Calculated properties

hexagonal AgIO3 (space group P6_3, No. 173)
functional: DFT-PBEsol
volume: 16.2 Å³/atom
expt.: AgIO3 (Pca21): volume 15.94 Å³/atom (diffraction)

rock-salt LaS
functional: PW91
remark: without LO-TO splitting
highest zone-center phonon frequency: 253 cm-1

rhombohedral HfMg2O6Si (space group R3, No. 146)
functional: MACE-MPA-0 (machine-learned potential)
remark: without LO-TO splitting
highest zone-center phonon frequency: 696 cm-1

triclinic CdGeO7SiSn (space group P1, No. 1)
functional: PBE0@PBE
theoretical smallest direct gap: 4.746 eV

orthorhombic HfN2V (space group Pmmn, No. 59)
functional: DFT-r2SCAN
lowest optical phonon at the zone centre (negative if imaginary): 138.3 cm⁻¹

diamond cubic Si (space group Fd-3m)
functional: HSE06@PBE
theoretical smallest direct gap: 3.293 eV
expt.: smallest direct gap 3.4 eV (300 K)

Sb (space group P6/mmm)
functional: DFT-PBEsol
density: 7.252 g/cm³
mean distance to the nearest neighbour: 3.055 Å
lattice constant a: 3.246 Å
lattice constant c: 3.055 Å
mean distance from the Sb site to its 8 nearest neighbours: 3.198 Å
expt.: Sb (grey, R-3m): density 6.69 g/cm³

cubic Se3W (space group Pm-3m, No. 221)
functional: SevenNet-l3i5 (machine-learned potential)
volume: 30.6 Å³/atom

hexagonal GaInS6Sc2 (space group P-6m2, No. 187)
functional: MACE-MPA-0 (machine-learned potential)
volume: 22.3 Å³/atom

tetragonal Bi2O9SrTa2 (space group I4/mmm, No. 139)
functional: DFT-r2SCAN
remark: doubtful: the result may have an error that comes from the set-up or the analysis
mean electron effective mass: 0.47 m_e

monoclinic AlP2Sb (space group Cm, No. 8)
functional: PET-MAD-S 1.6 (machine-learned potential)
remark: without LO-TO splitting
highest zone-center phonon frequency: 457 cm-1

cubic AlGeNa (space group F-43m, No. 216)
functional: MACE-MPA-0 (machine-learned potential)
bulk modulus: 42 GPa

gamma-TiAl (space group P4/mmm), +2.4% biaxial strain in the (100) plane
functional: DFT-PBE
density of states within about 0.2 eV of the Fermi level: 0.930 states/eV per atom
mean Fermi velocity: 3.635 10⁵ m/s
energy relative to the unstrained cell: 11.26 meV/atom
mean in-plane stress, positive in tension: 4.901 GPa

wurtzite AsGa, -0.8% axial strain in the [1-100] direction
functional: Tersoff (force field)
volume: 22.5 Å³/atom
expt.: unstrained AsGa (F-43m): volume 22.59 Å³/atom (diffraction)

NbV (space group Cmmm), +1.2% biaxial strain in the (010) plane
functional: DFT-PBE
longest distance from Nb to its first shell of neighbours: 3.247 Å
strain normal to the (010) plane: -1.438 %

orthorhombic Cs2LiS4V (space group Fddd, No. 70)
functional: DFT-r2SCAN
lattice constant a: 5.878 Å
lattice constant b: 13.84 Å
lattice constant c: 24.58 Å
density: 3.002 g/cm³
mean distance to the nearest neighbour: 2.539 Å
expt.: a = 5.832, b = 13.61, c = 24.177 Å (X-ray diffraction, on the paper's own axes)

hexagonal AsCuNa (space group P6_3/mmc, No. 194)
functional: WC
volume: 20.1 Å³/atom

tetragonal FH2In (space group P4/mmm, No. 123)
functional: DFT (LDA)
density of states within about 0.2 eV of the Fermi level: 0.072 states/eV per atom

rhombohedral Al5B2N7 (space group R3m, No. 160)
functional: DFT-PBEsol
formation energy: -1.18 eV/atom

tetragonal Cd2S3Zn (space group I-4m2, No. 119), +3% biaxial (001) strain at constant perpendicular cell length
functional: DFT-PBE
theoretical smallest direct gap: 1.101 eV

CuPt-ordered InGaP2 (space group R3m)
functional: PET-OMAD-S (machine-learned potential)
lowest optical phonon at the zone centre (negative if imaginary): 56.73 cm⁻¹

monoclinic Cd8SSe7 (space group Pm, No. 6)
functional: DFT (LDA)
mean electron effective mass: 0.05 m_e

cubic NiO2 (space group Fd-3m, No. 227), -3% (001) biaxial strain
functional: DFT-PBE
density: 4.885 g/cm³
mean distance to the nearest neighbour: 1.871 Å
shortest distance from O to its first shell of neighbours: 1.871 Å
longest distance from O to its first shell of neighbours: 1.893 Å
strain normal to the (001) plane: 2.997 %

monoclinic N3Ru2Ta4 (space group C2/m, No. 12)
functional: DFT-r2SCAN
lattice constant a: 5.189 Å
lattice constant b: 9.189 Å
lattice constant c: 4.817 Å
density: 14.00 g/cm³
mean distance to the nearest neighbour: 2.112 Å
β of the conventional cell: 90.08 °